Simulation summary

When rhombohedral Bi2Se3 [R-3m] is calculated with r²SCAN+rVV10, the exfoliation energy is 18.2 meV Å⁻².

We ran r²SCAN on Ba2Sc2O5 (barium scandium oxide) [Pbam] and found that its formation energy from the elements is -3.4 eV atom⁻¹.

We ran r²SCAN on FeO [Fm-3m] and found that its volume is 10 A^3/atom. Experimentally, it has a volume of 10.12 Å³/atom (298 K, diffraction).

We ran GGA-PBE on KFeS2 (potassium iron sulfide) [C2/c] and found that its formation energy from the elements is -0.9 eV atom⁻¹.

When Cu2TiO3 (copper titanium oxide) [P21/m] is calculated with HSE, the magnetic moment per atom is 0.0 Bohr magnetons per atom.

When Ni9O10 [P2/m] is calculated with r²SCAN+U, the volume is 9 A^3/atom.

When SrMnO2 (strontium manganese oxide) [R-3m] is calculated with Slack's formula on r²SCAN+U's elastic constants, the phonon thermal conductivity at T = 300 K (Slack model) is 5.3 W m⁻¹ K⁻¹.

When Y2GaAs (yttrium gallium arsenide) [Cmcm] is calculated with r²SCAN, the magnetic moment per atom is 0.0 Bohr magnetons per atom.

We ran r²SCAN+rVV10 on ZrIrSb (zirconium iridium antimonide) [Pnma] and found that its calculated energy band gap is 0.0 eV. Measurements on ZrIrSb (F-43m) find an optical gap of 1.9 eV (diffuse reflectance).

We ran r²SCANh on Li5YO4 [C2/m] and found that its calculated energy band gap is 5.9 eV.

We ran PBEsol+DMFT at 600 K on Sr2TaVO6 (strontium tantalum vanadium oxide) [C2/m] (double counting: following, kelvin: 600) and found that its proportion of states on the magnetic ions at that gap's poorer edge is 82 %.

When Pb8FeSi6O21 [C2/c] is calculated with r²SCAN+U+rVV10, the calculated density is 6.22 g/cm³ and the formation energy with respect to competing phases is 72 meV/atom.